* PdNi$_3$(100) slab (Pmmn), 8.3 Å film: LDA (remark: doubtful: it includes the strain energy of another functional's geometry) E$_{surf}$ 2.42 J m⁻²
* CdCl2 (R-3m): PBE0@PBE calculated minimum direct energy gap 5.681 eV [measured: band gap 6.4 eV (single crystal, near-normal-incidence reflectance)]
* SiSn (P63mc), (11-20) surface, 4.2 Å film, hydrogen-capped: MS2 electron affinity χ 2.61 eV
* TiTa$_3$NbC$_5$ (R3m), point defect Pb$_\text{Ta}$ (site 3 of 3), 11.1% Pb: PBEsol N(E) within ~0.4 eV of E$_F$ 0.318 states/eV per atom
* BiVS$_4$ (P-6m2), point defect Pb$_\text{Bi}$, 1 in 4: PBE+D3(BJ) a-axis lattice constant 3.463 Å, unit-cell parameter c 11.13 Å, average distance from the dopant site to its 6 nearest neighbors 2.692 Å, volume change per atom -4.187 %
* TaNbP$_2$(010) slab (Pc), 14.1 Å film: optB88-vdW (remark: doubtful: it includes the strain energy of another functional's geometry) E$_{surf}$ 2.49 J m⁻²
* Ru$_4$Co$_3$ (R-3m): SevenNet-l3i5 (machine-learned potential) arithmetic mean of the Voigt and Reuss shear moduli 92.04 GPa, E$_{Hill}$ 246.8 GPa, elastic stiffness coefficient c$_{11}$ 449.9 GPa, elastic stiffness coefficient c$_{12}$ 254.4 GPa, elastic stiffness coefficient c$_{13}$ 117.7 GPa, elastic stiffness coefficient c$_{33}$ 460.1 GPa
* PdNi (C2/m): r2SCAN N(E) within ~0.4 eV of E$_F$ 0.991 states/eV per atom, spin polarisation near the Fermi level -67.22 %, maximum site-projected spin moment 0.987 Bohr magnetons
* ZrTiSi2 (Pmn21), neutral Si interstitial, 32-atom cell, from the pure elements: LDA (remark: doubtful: it includes the strain energy of another functional's geometry) E$_{form}$ 2.75 eV
* AuCu$_2$Sn$_3$(110) slab (C2/m), 4.1 Å film: LDA calculated band gap 0.00 eV
* WO$_3$ (P-42$_1$m): r2SCAN a-axis lattice constant 7.590 Å, unit-cell parameter c 3.894 Å
* Ga$_3$AlAs$_4$(11-20) slab (P3m1), 6.0 Å film: WC calculated minimum direct energy gap 0.895 eV [measured: Ga0.75Al0.25As (alloy, F-43m): band gap 1.81 eV (film, 300 K, direct, reflectivity)]
* NaInF$_4$ (R-3m): SevenNet-0 (machine-learned potential) arithmetic mean of the Voigt and Reuss shear moduli 21.84 GPa, E$_{Hill}$ 58.22 GPa, elastic stiffness coefficient c$_{11}$ 102.5 GPa, elastic stiffness coefficient c$_{12}$ 64.61 GPa, elastic stiffness coefficient c$_{13}$ 34.10 GPa, elastic stiffness coefficient c$_{33}$ 72.41 GPa
* W$_2$MoS$_6$ (Cm): PBE+D3(BJ) enthalpy of formation -0.98 eV/atom
* KAg$_2$AsO$_4$ (I-42m): r2SCAN a-axis lattice constant 5.936 Å, unit-cell parameter c 6.943 Å, volumetric mass density 5.346 g/cm^3, mean nearest-neighbour (NN) spacing 2.008 Å, minimum distance between any two atoms 1.702 Å [measured: a = 5.903, c = 7.082 Å (293 K, diffraction)]
* GaAlAsSb (R3m): PBE0@PBE calculated band gap 1.78 eV